Computed values

## beryllium mercury zinc telluride BeHgZnTe3 in Cm, (010) facet, 8.5 Å thin film
r2SCAN meta-GGA results
specific surface energy: 0.24 J/m²

## rock-salt ScP in Fm-3m, (001) facet, 15.8 Å thin film
PW91 results
computed band-gap energy: 0.00 eV
expt.: bulk ScP (Fm-3m): band gap = 1.1 eV

## Bi4Sb3AsSe6Te6 in Pm
HSE06+D3(BJ) results
computed band-gap energy: 0.36 eV

## ZnHgSeTe in R3m, (11-20) facet, 6.6 Å thin film
HSE06 hybrid DFT results
computed direct band gap: 1.862 eV

## vanadium niobium oxide VNbO4 in P2_1, neutral vacancy on the Nb sublattice (v(Nb)), vs. pure elements, 36 atoms/cell
r2SCAN meta-GGA results
remark: doubtful: it includes the strain energy of another functional's geometry
E_form: 5.57 eV

## indium copper oxide InCu3O2 in R-3m, substitutional Cl impurity at the O site (ClO), substitution level 1/8
GGA-PBEsol results
mean dopant–neighbour distance over the 3 closest atoms: 2.689 angstrom
ΔV/V (per-atom volumes): 1.155 %

## KAlF4 in I-4m2
r2SCAN+rVV10 results
computed band-gap energy: 7.48 eV

## In5P2AsSb2 in R3m, (11-20) surface, 6.5 Å film
r2SCAN+rVV10 results
remark: doubtful: it includes the strain energy of another functional's geometry
specific surface energy: 0.64 J/m²

## chalcopyrite AgGaS2 in I-42d, (110) surface, 6.1 Å film
GGA-PBE results
IP: 5.99 eV

## α-quartz SiO2 in P3_221, (0001) facet, 5.5 Å thin film
GGA-PBE results
remark: doubtful: it includes the strain energy of another functional's geometry
specific surface energy: 2.29 J/m²
expt.: SiO2 (quartz, P3121): mean surface energy = 0.78 J/m² (powder)

## 2H-BaMnO3 in P63/mmc
AM05 results
net magnetization: 0.59 μB/atom

## strontium calcium zinc phosphide SrCaZn4P4 in C2/m
r2SCAN+D3(BJ)-ATM results
formation energy from the elements: -0.85 eV/atom

## SnHfS2Se2 in P3m1, neutral vacancy on the Sn sublattice (VSn), vs. pure elements, 24 atoms/cell
r2SCAN meta-GGA results
remark: doubtful: it includes the strain energy of another functional's geometry
E_form: 3.31 eV

## Sn3GeSe8 in P2/m, sheet, 2 layers
r2SCAN+D3(BJ) results
average nearest-neighbor distance: 2.647 angstrom
height difference Δz between the highest and lowest atoms: 9.476 angstrom
average interlayer spacing: 6.221 angstrom

## CuPt-ordered InAs0.5Sb0.5 in R3m, (11-20) facet, 6.7 Å thin film
GGA-PBEsol results
computed band-gap energy: 0.21 eV
expt.: InAs0.5Sb0.5 (alloy, zinc blende, F-43m): band gap = 0.11 eV (film, 5 K, magneto-infrared transmission)

## CrMoAs2I2, sheet
revPBE results
remark: doubtful: it includes the strain energy of another functional's geometry
formation energy from the elements: 0.07 eV/atom

## iridium nickel silicide IrNiSi4 in R-3m
r2SCAN meta-GGA results
atomic volume: 14.2 Å^3/atom

## orthorhombic SiP in Cmc21, sheet, 2 layers
PBE+D3(BJ) results
cleavage energy: 0.38 J/m²

## ordered HgSe0.5Te0.5 in P3m1, (11-20) facet, 8.8 Å thin film
DFT-LDA results
computed band-gap energy: 0.76 eV

## WNbS3Te in P3m1
PBE+D3(BJ) results
remark: doubtful
N(E) within ~0.4 eV of EF: 0.485 states/eV per atom

## Co2AlSi2 in P-3m1
GGA-PBE results
atomic volume: 12.4 Å^3/atom

## GeCSi10 in P1
PBE0 results
computed largest spacing between adjacent energy levels near the Fermi level: 1.450 eV
computed HOMO-LUMO energy gap ΔEHL: 1.450 eV

## GeHfN2O in Cm
MACE-MPA-0+D3(BJ) (machine-learned potential) results
Debye temperature (elastic): 348.9 K

## VTaO4 in F222
SCAN results
net magnetization: 0.33 μB/atom